We ran GGA-PBE on As2 Co2 Ni1 Pt1 [P-62m, #189] and found that its cell parameter a is 6.508 Å, its c is 6.531 Å, its volumetric mass density is 10.85 g/cc and its ⟨dNN⟩ is 2.380 Å. When Se2 Si1 [Ibam, #72] (pressure: 8 GPa) is calculated with PBE+D3(BJ), the atomic volume is 20.9 Å3/atom. We ran PET-OMat-S (machine-learned potential) on Cl6 In1 Li1 Rb2 [P4/mmm, #123] (in the Cs2LiInCl6 lattice) and found that its GH is 4.81 GPa, its Young's modulus E in the Hill approximation is 12.64 GPa, its elastic stiffness coefficient c11 is 40.71 GPa, its elastic stiffness coefficient c12 is 8.07 GPa, its elastic stiffness coefficient c13 is 5.69 GPa and its elastic stiffness coefficient c33 is 8.84 GPa. When Al1 Ba2 Nb1 O6 [P4/mmm, #123] is calculated with MACE-MPA-0 (machine-learned potential) (remark: without LO-TO splitting), the top zone-centre optical mode is 631 cm⁻¹. We ran DFT-LDA on Cl3 Si1 [C2/m, #12] and found that its atomic volume is 25.7 Å3/atom. When ZrSn3Te8 [R-3m] is calculated with PET-OMat-S (machine-learned potential) (remark: without LO-TO splitting), the top zone-centre optical mode is 175 cm⁻¹. We ran WC on Mn1 O1 [R-3m, #166] ((0001) plane strained biaxially by -1%) and found that its calculated bandgap energy is 1.03 eV. Experiment gives unstrained Mn1 O1 (Fm-3m) a band gap of 3.6 eV. When a 2D sheet of S2 Zr1 (uniaxially strained by +0.75% along a shortest lattice vector) is calculated with GGA-PBE, the ionization potential is 6.45 eV. When Cd3Se2Te [P3m1] (P3m1 order with 33% unlike pairs) is calculated with bond-order (force field), the atomic volume is 29.6 Å3/atom. We ran GGA-PBEsol on Ta3 Te4 [P63/m, #176] and found that its atomic volume is 25.1 Å3/atom. We ran r²SCAN on As1 Br1 Na1 Y1 [P4/mmm, #123] ((001) plane strained biaxially by -3%) (remark: doubtful) and found that its N(E) within ~0.2 eV of EF is 0.023 states/eV per atom. We ran GGA-PBEsol on WGeSi [Pmc21] and found that its ΔEf is -0.22 eV/atom. When O5 Sb1 Ta1 [Pm, #6] is calculated with GW (G0W0 from PBE), the calculated bandgap energy is 2.71 eV. We ran HSE06@PBE on As1 Cd1 [Pbca, #61] ((001) plane strained biaxially by +0.8%) and found that its calculated bandgap energy is 0.56 eV. When Cs1 F6 Hf1 K1 [P3m1, #156] is calculated with WC, the atomic volume is 17.3 Å3/atom. We ran GGA-PBE on Ba1 F6 Ge1 [R-3m, #166] ((0001) plane strained biaxially by +0.8%) and found that its atomic volume is 14.8 Å3/atom. Experimentally, unstrained Ba1 F6 Ge1 (R-3m) has a volume of 13.63 Å³/atom (diffraction).